Calculated properties

With PBEsol, we obtain for the Si_P defect (next to 3 Al and 1 Ga) in AlGa2P3 in P6_3mc (1/18 substitution) a lattice parameter a of 3.840 angstrom, a lattice parameter c of 19.11 angstrom, an average distance from the impurity site to the 4 nearest atoms of 2.400 angstrom and a per-atom volume change ΔV/V_0 of 0.602 %.

Calculations on SnAg2BaSe4 in I222 with PBEsol yield a lattice parameter a of 7.055 angstrom, a cell parameter along the b axis of 7.432 angstrom, a lattice parameter c of 8.366 angstrom, a ρ_calc of 5.963 g/cm³, an average nearest-neighbor distance ⟨d_NN⟩ of 2.648 angstrom and a minimum distance between any two atoms of 2.541 angstrom. In the lab, it shows a = 7.116, b = 7.499, c = 8.337 Å (on the paper's own axes) and a density of 5.88 g/cm³ (orthorhombic, X-ray density).